Simulation summary

Q: What does r²SCAN give for vanadium dioxide [I4<sub>1</sub>/amd]?
A: The net moment is 0.3 μB/atom.

Q: What does PET-OMAD-S (machine-learned potential) give for zinc blende Si<sub>0.5</sub>Ge<sub>0.5</sub>?
A: The shear modulus (Hill average) is 46.46 GPa, the Young's modulus (Hill average) is 116.0 GPa, the elastic constant C11 is 121.0 GPa, the elastic constant C12 is 54.40 GPa and the elastic constant C44 is 58.06 GPa.

Q: What does GGA-PBE give for Y<sub>3</sub>In<sub>2</sub>GaN<sub>6</sub> [P4mm]?
A: The density is 6.628 g/cm³, the mean distance to the nearest neighbour is 2.248 Å, the lattice constant a is 3.421 Å, the lattice constant c is 13.91 Å and the mean distance from the Ga site to its 2 nearest neighbours is 2.119 Å.

When Ga2S3 (Cc) is measured, the highest zone-centre phonon is 407 cm⁻¹ (powder, Raman scattering).
Task: estimate the PET-MAD-S 1.6 (machine-learned potential) result for gallium(III) sulfide [R-3c] (remark: without LO-TO splitting).
Answer: top optical phonon 378 cm-1

Q: What does GGA-PBEsol give for a sheet of VNbS<sub>4</sub> (in-plane strain: +2%, biaxial)?
A: The density of states within about 0.2 eV of the Fermi level is 0.760 states/eV per atom, the spin polarisation near the Fermi level is -23.78 % and the largest spin moment on one atom is 0.537 μB.

Q: What does GGA-PBE give for In6NSb5 [P-4m2]?
A: The density is 5.641 g/cm³, the mean distance to the nearest neighbour is 2.726 Å, the lattice constant a is 4.507 Å, the lattice constant c is 19.01 Å and the mean distance from the N site to its 4 nearest neighbours is 2.415 Å.

Task: estimate the GGA-PBEsol result for BaSnTi<sub>2</sub>O<sub>6</sub> [Pmm2].
Answer: shear modulus (Hill average) 48.24 GPa, Young's modulus (Hill average) 119.3 GPa, Poisson's ratio (Hill average) 0.236, longitudinal speed of sound in a polycrystal 4.940 km/s and transverse speed of sound in a polycrystal 2.903 km/s

Task: estimate the GGA-PBE result for IrZrP<sub>2</sub> [P4/nmm].
Answer: density 8.903 g/cm³, mean distance to the nearest neighbour 2.571 Å, lattice constant a 3.813 Å, lattice constant c 8.860 Å and mean distance from the Ir site to its 8 nearest neighbours 2.556 Å